{"compound": "Cu₂CdSnTe₄", "space_group": "I-42m, tetragonal", "system": "uniaxially strained by +3% along [110]", "method": "DFT-HSE06", "calculated minimum vertical band gap [eV]": 0.580}
{"compound": "CdI2-type HfSe₂", "method": "r²SCAN+D3(BJ)", "volume [Å³ per atom]": 25.1}
{"compound": "Mg₂Y₃", "space_group": "P4/mmm, tetragonal", "method": "DFT-HSE06", "calculated band gap [eV]": 0.00}
{"compound": "Pb₂SeTe", "space_group": "Pmn2₁, orthorhombic", "method": "r²SCAN+rVV10", "volume [Å³ per atom]": 31.9}
{"compound": "Ta₂MoSi₂C₅", "space_group": "P3m1, trigonal", "system": "ordering with P3m1 symmetry, 21% of pairs unlike", "method": "DFT-PBEsol", "enthalpy of formation [eV per atom]": 0.14}
{"compound": "Na5HCl4", "space_group": "I4/mmm", "method": "PET-MAD-S 1.6 (machine-learned potential)", "compression modulus [GPa]": 26}
{"compound": "Ru₂AgSn₄", "space_group": "R-3m, rhombohedral", "method": "DFT-PBEsol", "volume [Å³ per atom]": 20.8}
{"compound": "CuNbO₃", "space_group": "P2₁/c, monoclinic", "system": "+2% biaxial strain parallel to (001), zero out-of-plane strain", "method": "GW (G₀W₀@r²SCAN)", "calculated band gap [eV]": 1.39, "measured": "unstrained CuNbO3 (C2/m): band gap 1.89 eV (powder, diffuse reflectance)"}
{"compound": "ZnZrPd2", "space_group": "P63/mmc", "method": "DFT-PBEsol", "remark": "without LO-TO splitting", "highest Γ-point phonon frequency [1/cm]": 225}
{"compound": "Li₂HgGeS₂Se₂", "space_group": "Fmm2, orthorhombic", "system": "+2% biaxial strain parallel to (001), zero out-of-plane strain", "method": "DFT-HSE06", "mean nearest-neighbour (NN) spacing [angstrom]": 2.381, "smallest first-neighbour distance of sulfur [angstrom]": 2.239, "longest S–neighbour distance in the first coordination sphere [angstrom]": 2.674}
{"compound": "Ba₄SiBr₄", "space_group": "C2/m, monoclinic", "system": "keeping the Ba₄SiCl₄ lattice", "method": "DFT-PBEsol", "mean nearest-neighbour (NN) spacing [angstrom]": 3.173, "average distance from the Br site to its first coordination shell [angstrom]": 3.270}
{"compound": "Hf₄InC₂Sb", "space_group": "P-6m2, hexagonal", "method": "DFT-PBEsol", "volume [Å³ per atom]": 17.0}
{"compound": "CrWRh₁₀", "space_group": "Cm, monoclinic", "method": "DFT-PBEsol", "mean bond length between the Rh site and its 12 nearest neighbours [angstrom]": 2.675}
{"compound": "Pt5Ni2", "space_group": "I4/mmm", "system": "+0.5% uniaxial strain along [110]", "method": "DFT-PBEsol", "calculated band gap [eV]": 0.00}
{"compound": "Sc₂Ni₃", "space_group": "Cmce, orthorhombic", "method": "DFT-PBEsol", "remark": "without LO-TO splitting", "highest Γ-point phonon frequency [1/cm]": 344}
{"compound": "In₈N₇Sb", "space_group": "P-4m2, tetragonal", "method": "DFT (LDA)", "enthalpy of formation [eV per atom]": -0.02}
{"compound": "Pd₆CoNi₂Sn₃", "space_group": "C2/m, monoclinic", "method": "DFT-r2SCAN", "volume [Å³ per atom]": 15.2}
{"compound": "CaAlBr₆", "space_group": "Fm-3m, cubic", "method": "DFT-PBEsol", "volume [Å³ per atom]": 37.2}
{"compound": "AuCu₂Mg", "space_group": "I-4m2, tetragonal", "method": "DFT-PBEsol", "enthalpy of formation [eV per atom]": -0.21}
{"compound": "CO₂", "space_group": "Pbcn, orthorhombic", "method": "HSE06+D3", "calculated band gap [eV]": 8.35}
{"compound": "Sc₉Al₃O₂", "space_group": "P-3m1, trigonal", "method": "MACE-MPA-0 (machine-learned potential)", "VRH shear modulus G [GPa]": 49.13, "Young's modulus (Voigt–Reuss–Hill average) [GPa]": 121.1, "elastic stiffness constant C11 [GPa]": 150.8, "elastic stiffness constant C12 [GPa]": 41.45, "elastic stiffness constant C13 [GPa]": 33.50, "elastic stiffness constant C33 [GPa]": 160.9}
{"compound": "Co₄Pd₅Ni", "space_group": "P2/m, monoclinic", "method": "PET-OMat-S (machine-learned potential)", "VRH shear modulus G [GPa]": 68.13, "Young's modulus (Voigt–Reuss–Hill average) [GPa]": 178.3, "VRH Poisson's ratio": 0.308, "longitudinal acoustic velocity (polycrystalline average) [km/s]": 4.880, "polycrystalline transverse sound velocity [km/s]": 2.568, "Debye temperature from elastic wave velocities [K]": 361.0}
{"compound": "Co₆TaSi₄", "space_group": "P-6m2, hexagonal", "method": "DFT-PBEsol", "enthalpy of formation [eV per atom]": -0.58}
{"compound": "CrS", "space_group": "P63/mmc", "method": "DFT-r2SCAN", "remark": "not the ground state", "elastic stiffness constant C13 [GPa]": 41.71, "elastic stiffness constant C33 [GPa]": 166.7, "elastic stiffness constant C44 [GPa]": 18.79, "largest atomic spin magnetic moment [μB]": 3.728, "VRH Poisson's ratio": 0.363, "longitudinal acoustic velocity (polycrystalline average) [km/s]": 5.188, "measured": "CrS (monoclinic, C2/c): ordered moment 3.4 μB (for Cr, neutron diffraction)"}